Calculations on ordered Ta0.5Nb0.5N (Pmm2, no. 25) with GGA-PBEsol yield an energy relative to the P-6m2 order with 25% unlike pairs of -0.607 meV/atom. With GW (G₀W₀@PBE), we obtain for La2SSe2 (P-6m2) (+2.4% biaxial strain in the (10-10) plane, other dimensions held) a calculated smallest direct gap of 2.481 eV. Calculations on AlAu2GaS4 (I-4, no. 82) (at p = 6 GPa) with GGA-PBE yield a change in volume of -6.837 %. With GGA-PBE, we obtain for a freestanding sheet of ordered WS0.5Se1.5 (uniaxial strain of +2% in the sheet plane, transverse to the shortest primitive vector) a hole mass (harmonic mean over directions) of 0.429 m_e, an energy relative to the unstrained cell of 4.377 meV/atom and a uniaxial stress, positive in tension of 2.262 N/m. With GGA-PBEsol, we obtain for Ag2CuSn (Pmn2_1, no. 31) (under biaxial strain of +0.8% in the (100) plane) a volume of 16.9 Å³ per atom. Calculations on ordered CdSe0.75Te0.25 (Pmm2, no. 25) (fixed Hg4Se3Te cell) with Stillinger-Weber (force field) yield a bulk modulus of 49 GPa. Measurements on unstrained TiO2 (Pbca) find a volume of 10.72 Å³/atom (diffraction). With GFN1-xTB (tight binding), we obtain for brookite TiO2 (Pbca) (-1.2% biaxial strain in the (001) plane) a volume of 9.5 Å³ per atom. With SevenNet-0 (machine-learned potential), we obtain for CdMgO6Sn2 (R3, no. 146) a volume of 12.6 Å³ per atom. With HSE06@PBE, we obtain for lutetium tantalate (LuTaO4) (P-4m2, no. 115) a calculated band gap of 4.50 eV. Calculations on Ba3Pb2S2Sr3 (P-4m2, no. 115) with PET-OMat-S (machine-learned potential) (remark: without LO-TO splitting) yield a highest zone-center phonon of 266 cm⁻¹. With GGA-PBE, we obtain for Mo5N8Ti3 (Pmm2, no. 25) a calculated band gap of 0.00 eV. Calculations on NiW (Pmm2, no. 25) (under biaxial strain of -1% in the (001) plane) with GGA-PBEsol yield a volume of 13.0 Å³ per atom. With mBJ, we obtain for BaO9Sr2Ti3 (P-3m1, no. 164) an electron effective mass of 0.78 electron masses. With GGA-PBEsol, we obtain for TiHfGe2Si2 (C2) (on the lattice of TiTaGe2Si2) a density of states within about 0.2 eV of the Fermi level of 0.337 states/eV per atom. Calculations on K2NaCl3 (I4/mmm) with GW (G₀W₀@PBE) yield a calculated smallest direct gap of 7.701 eV. Calculations on F5Mn2Rb (Imma, no. 74) with PBE+U yield a formation energy of -2.88 eV per atom.